When an atomically thin sheet of MnMgSSe is calculated with GGA-PBEsol (remark: not the ground state), the magnetic moment per atom is 1.25 μ_B/atom. In the lab, unstrained Co3In2S2 (R-3m) shows a band gap of 0 eV (a metal, no gap). When shandite Co$_{3}$In$_{2}$S$_{2}$ (applied [0001]–[11-20] shear of +0.75%) is calculated with GGA-PBEsol, the calculated band gap E$_{g}$ is 0.00 eV. When an atomically thin sheet of indium trichloride is calculated with rSCAN, the valence band maximum below the vacuum level is 8.61 eV. Experimentally, Au (Fm-3m) has a volume of 16.88 Å³/atom (293 K, diffraction). We ran GGA-PBEsol on gold (Im-3m, no. 229) and found that its mean atomic volume is 17.3 A^3/atom. When MnAg (R-3m) is calculated with GGA-PBEsol (remark: not the ground state), the magnetic moment per atom is 1.87 μ_B/atom. We ran GGA-PBE on ScTaO4 (Cmmm) and found that its hole effective mass (harmonic mean over directions) is 2.114 m0. We ran MACE-MPA-0 (machine-learned potential) on SnZn$_{3}$O$_{4}$ (P4/mmm, no. 123) (remark: without LO-TO splitting) and found that its highest optical phonon frequency at Γ is 498 cm⁻¹. We ran CHGNet 0.3.0+D3(BJ) (machine-learned potential) on InAlO3 (Imma) (+2% biaxial strain in the (010) plane) and found that its mean atomic volume is 10.3 A^3/atom. When Zn$_{4}$SnSe$_{5}$ (R-3m, no. 166) is calculated with GGA-PBE, the mean atomic volume is 20.8 A^3/atom. We ran GGA-PBEsol on InBNSb (P3m1, no. 156) and found that its formation enthalpy is 0.11 eV atom⁻¹. When WTiO$_{4}$ (Pmmm, no. 47) is calculated with PET-OMAD-S (machine-learned potential), the mean atomic volume is 10.8 A^3/atom. Experimentally, unstrained PtAl2 (Fm-3m) has a band gap of 0 eV (a metal, no gap). When PtAl2 (I4/mmm) (-2% biaxial strain in the (001) plane) is calculated with GGA-PBEsol, the calculated band gap E$_{g}$ is 0.00 eV. When BePbF4 (Pnma) (at 1 GPa) is calculated with HSE06@PBE, the calculated minimum direct energy gap is 6.601 eV. When BaPbTi$_{2}$O$_{6}$ (Amm2, no. 38) (biaxial ε$_{∥}$ = +0.75%, (001) plane) is calculated with GGA-PBE, the calculated band gap E$_{g}$ is 2.31 eV. We ran PBE+D3(BJ) on Bi$_{3}$Te$_{2}$Se (P3m1, no. 156) and found that its lattice constant a is 4.364 Å, its cell length c is 23.30 Å, its mass density is 8.306 g cm⁻³, its mean nearest-neighbor separation is 3.038 Å, its minimum distance from Te to its nearest neighbors is 3.058 Å and its first-shell Te bond distance (max.) is 3.462 Å. We ran LDA on IrPt$_{2}$NiSi$_{2}$ (R-3m, no. 166) and found that its mass density is 13.35 g cm⁻³, its mean nearest-neighbor separation is 2.386 Å, its lattice constant a is 3.366 Å, its cell length c is 26.52 Å and its average nearest-neighbor distance at the 8-coordinate Ir site is 2.809 Å. When GaAl$_{2}$BN$_{4}$ (Pmm2, no. 25) is calculated with r2SCAN+D3(BJ), the hole effective mass (harmonic mean over directions) is 1.797 m0. We ran GGA-PBEsol on Cu$_{3}$PAs (P-6m2, no. 187) and found that its mean atomic volume is 16.9 A^3/atom. When AgFeC2O6 (R-3) is calculated with GGA-PBE (remark: not the ground state), the magnetic moment per atom is 0.50 μ_B/atom. When Mo3NbS5Se3 (P3m1) is calculated with r2SCAN+D3(BJ), the mass density is 5.618 g cm⁻³, the mean nearest-neighbor separation is 2.460 Å, the lattice constant a is 3.256 Å, the cell length c is 25.05 Å and the average nearest-neighbor distance at the 6-coordinate Mo site is 2.453 Å. Measurements on unstrained Na2CO3 (C2/m) find a volume of 11.56 Å³/atom (295 K, diffraction). When natrite (disodium carbonate) (biaxial ε$_{∥}$ = +1%, (010) plane) is calculated with r²SCAN, the mean atomic volume is 11.3 A^3/atom. When LaPtSb (P-6m2, no. 187) is calculated with r²SCAN, the bulk modulus B is 96 GPa. We ran GGA-PBE on InAlN2 (P3m1) (on the lattice of GaAlN2) and found that its hole effective mass (harmonic mean over directions) is 0.590 m0. When BST 50/50 (I4mm, no. 107) (applied [001]–[100] shear of +1.5%) is calculated with GGA-PBE (remark: doubtful: the reference from which the result counts may be unsound), the E(ε) − E(0) is -0.141 meV atom⁻¹. When unstrained AlP (F-43m) is measured, the electronic permittivity is 7.54. We ran GGA-PBE on wurtzite aluminum monophosphide (P6$_{3}$mc, no. 186) (uniaxial [1-100] strain of +3%, laterally clamped) and found that its frequency of the lowest Γ-point optical mode (negative values denote imaginary frequencies) is 106.9 cm⁻¹ and its one-third of the trace of the high-frequency dielectric tensor is 8.238. We ran SCAN on elemental cerium (Fm-3m, no. 225) (initial structure: fcc) and found that its density of states within about 0.4 eV of the Fermi energy is 1.957 states/eV per atom. When zinc-blende SiGe is calculated with GFN1-xTB (tight binding), the calculated minimum direct energy gap is 1.856 eV. When LaPb$_{2}$TaO$_{6}$ (R-3, no. 148) is calculated with WC (remark: doubtful), the hole effective mass (harmonic mean over directions) is 0.763 m0. We ran GGA-PBE on TiWO$_{5}$ (Amm2, no. 38) (biaxial ε$_{∥}$ = +2.4%, (001) plane) (remark: doubtful) and found that its density of states within about 0.2 eV of the Fermi energy is 0.082 states/eV per atom. When an atomically thin sheet of ScTeCl (uniaxial ΔL/L$_{0}$ = +1.2% along the in-plane direction orthogonal to a shortest lattice vector) is calculated with GGA-PBE, the valence band maximum below the vacuum level is 6.89 eV. When Ge$_{2}$ZrSiO$_{6}$ (Pmm2, no. 25) is calculated with GGA-PBEsol, the average electron effective mass is 0.38 m0. When Zn4Bi3Sb (P-6m2) is calculated with GGA-PBEsol, the mass density is 8.973 g cm⁻³, the mean nearest-neighbor separation is 2.754 Å, the lattice constant a is 4.541 Å, the cell length c is 10.47 Å and the average nearest-neighbor distance at the 8-coordinate Zn site is 2.852 Å.